Computed values

At the HLE17 level, K2SCl6 (Fm-3m, cubic) shows an electron effective mass m* of 0.80 m_0.
According to PBEsol, BaSbO3 (P-1, triclinic) has a maximum zone-centre vibrational frequency of the computational cell of 567.5 1/cm.
According to PBEsol, CsNa2ScP2O8 (P-3m1) has a stiffness matrix element C33 of 74.74 GPa, a stiffness matrix element C44 of 45.58 GPa, a polycrystalline Poisson's ratio ν (Hill average) of 0.249, a speed of sound (longitudinal, polycrystalline) of 5.908 km s⁻¹, a polycrystalline shear wave velocity of 3.414 km s⁻¹ and a Debye temperature (elastic) of 472.8 K.
According to MACE-MPA-0+D3(BJ) (machine-learned potential), InGaO3 (Cmc2_1, orthorhombic) has a lowest q = 0 optical phonon frequency ν_opt (minus sign if imaginary) of 69.62 1/cm.
At the HSE06 level, SrMgSSe (R3m) shows a theoretical electronic band gap of 3.42 eV.
In experiments on CaWO4 (I41/a), the volume is 13.04 Å³/atom (298 K, diffraction). At the HSE06 level, scheelite calcium wolframate shows a volume per atom of 13.2 A^3/atom.
At the HSE06 level, Fe2Pd3Zn (P4/mmm, tetragonal) shows a total magnetic moment per atom of 1.22 μ_B/atom.
According to PBEsol, Y3As2Bi (P-3m1, trigonal) ((0001) biaxial strain, ε = -0.8%) has a density of states within about 0.2 eV of the Fermi energy of 0.255 states/eV per atom, a strain energy per atom of 1.163 meV atom⁻¹ and a ⟨σ_∥⟩ (tension positive) of -0.877 GPa.
According to SevenNet-0 (machine-learned potential), CoNiGe2Si2 (R-3m, rhombohedral) has a lowest q = 0 optical phonon frequency ν_opt (minus sign if imaginary) of 68.20 1/cm.
According to r²SCAN, ZnCd2HgS4 (P-42m, tetragonal) has a theoretical electronic band gap of 1.18 eV.
At the rVV10 level, VHfS3Se (P3m1, trigonal) shows an E_f of -1.22 eV/atom.
According to HSE06, ScAsSe3 (P2_1/m, monoclinic) has a theoretical electronic band gap of 1.18 eV.
According to r²SCAN, La2ZnO4 (I4/mmm, tetragonal) has a lowest q = 0 optical phonon frequency ν_opt (minus sign if imaginary) of 122.0 1/cm.
According to HISS, Hf2B (R3m, rhombohedral) has a density of states within about 0.2 eV of the Fermi energy of 0.434 states/eV per atom.
At the PBEsol level, ScSbF6 (C2/m) (remark: doubtful) shows a hole conductivity effective mass (directional harmonic mean) of 0.813 m_0.
At the r²SCAN level, Ni2AuSi (P4/mmm, tetragonal) (lattice parameters set to Ni2AuGa values) (remark: doubtful) shows a density of states within about 0.2 eV of the Fermi energy of 0.706 states/eV per atom, a largest atomic spin magnetic moment of 0.140 μ_B, a Drude plasma energy ħω_p along the c axis of 4.337 eV, a basal-plane ρλ of 9.169 10⁻¹⁶ Ω m² and a ρ_0 × λ (∥ c) of 10.26 10⁻¹⁶ Ω m².